{"formula": "Ra2Pd2Ag", "sg": "Immm", "xc": "r2SCAN", "energy above competing phases [meV/atom]": 28, "states at Fermi level [per eV per atom]": 0.36}
{"formula": "Pd2BiTe", "sg": "P-6m2", "xc": "r2SCAN+rVV10, from the optical spectrum", "plasma energy of the free electrons [eV]": 5.30}
{"formula": "Rb2HfF6", "sg": "P-3m1", "case": "temperature: 300", "xc": "Boltzmann equation in r2SCAN", "mean width of the phonons, as a share of their frequency, at 300 K by the Boltzmann equation in r2SCAN [%]": 12.5}
{"formula": "Sr2MgMoO6", "sg": "P21/c", "lab value": "Sr2MgMoO6 (P-1): volume = 12.27 Å³/atom (diffraction)", "xc": "r2SCAN+U", "volume [Å³ per atom]": 12.3}
{"formula": "Cs2Pd3Se4", "sg": "Fmmm", "xc": "r2SCAN+rVV10", "density [g/cm³]": 5.89, "energy above competing phases [meV/atom]": -77, "cohesive energy [eV/atom]": 3.71}
{"formula": "LaAgTa2O7", "sg": "I-4m2", "xc": "DD-r2SCANH with spin-orbit coupling", "theoretical band gap [eV]": 3.67}
{"formula": "kyawthuite (BiSbO4)", "xc": "a fit to the RPA's screening (on r2SCAN's bands)", "inverse range of the screening [Å⁻¹]": 1.38}
{"formula": "Th2ZnSi2", "sg": "Immm", "xc": "r2SCAN", "volume [Å³ per atom]": 22.2}
{"formula": "Ca2MnCdSb2F2", "sg": "P-4m2", "xc": "r2SCAN", "density-of-states mass of the electrons [mₑ]": 1.10, "electron mass in the lightest direction [mₑ]": 0.83, "electron mass in the heaviest direction [mₑ]": 3.86, "electrons' distance to the next band at their edge [eV]": 0.14, "density-of-states mass of the holes [mₑ]": 1.03, "hole mass in the lightest direction [mₑ]": 0.24}
{"formula": "CsAsO2", "sg": "C2/c", "xc": "r2SCAN+rVV10", "density [g/cm³]": 4.70, "energy above competing phases [meV/atom]": 56, "cohesive energy [eV/atom]": 4.00}
{"formula": "Ba2NdSbO6", "sg": "R-3", "xc": "r2SCAN", "density [g/cm³]": 6.68, "energy above competing phases [meV/atom]": -89}
{"formula": "BiMnTe2I", "sg": "R3m", "xc": "r2SCAN+rVV10, averaged at 300 K", "mean hole mass [mₑ]": 1.27}
{"formula": "Li2ZnSn", "sg": "F-43m", "xc": "PBE with spin-orbit coupling", "inversion energy by PBE (negative if inverted) [eV]": 0.56}
{"formula": "Ge7Sb2Se10", "sg": "R-3m", "xc": "r2SCAN+rVV10", "volume [Å³ per atom]": 24.4}
{"formula": "HgW2S4", "sg": "P-6m2", "xc": "r2SCAN+rVV10", "density-of-states mass of the electrons [mₑ]": 1.02, "electron mass in the lightest direction [mₑ]": 0.64, "electron mass in the heaviest direction [mₑ]": 0.67, "electrons' distance to the next band at their edge [eV]": 0.19, "density-of-states mass of the holes [mₑ]": 0.76, "hole mass in the lightest direction [mₑ]": 0.49}
{"formula": "KCaAs", "sg": "P4/nmm", "xc": "r2SCAN+rVV10 with independent particles and r2SCAN+rVV10's gap", "electronic permittivity by independent particles": 5.85, "spread of the onset of absorption between polarisations [eV]": 0.17}
{"formula": "SrGeTeS", "sg": "Pmn21", "xc": "HSE06", "theoretical band gap [eV]": 1.28}
{"formula": "Na2O2", "sg": "P-62m", "xc": "r2SCAN", "mean mass of the heavier carrier [mₑ]": 3.54, "ratio of the heavier carrier's mean mass to the lighter one's": 4.78}
{"formula": "stannite Cu2HgGeS4", "sg": "I-42m", "xc": "r2SCAN+rVV10", "mean electron effective mass [electron masses]": 0.11}
{"formula": "Nb6PdPt", "sg": "Pm-3", "xc": "r2SCAN+rVV10", "density [g/cm³]": 10.39, "cohesive energy [eV/atom]": 6.71, "states at Fermi level [per eV per atom]": 1.05}
{"formula": "Li2GeSe3", "sg": "Cmc21", "xc": "HSE06", "volume [Å³ per atom]": 23.9}
{"formula": "Ba2TiNbO5S", "sg": "P4mm", "xc": "r2SCAN", "volume [Å³ per atom]": 15.4}
{"formula": "Ni2MnGeO6", "sg": "R3", "xc": "PET-OMat, Reuss's bound at 300 K (on a structure that the potential relaxed and DFT didn't)", "Reuss bulk modulus at 300 K by a learned potential [GPa]": 164}
{"formula": "Cs4TeS5", "sg": "P1", "xc": "G₀W₀@r2SCAN, before the exciton", "theoretical band gap by G0W0, before the exciton [eV]": 3.02}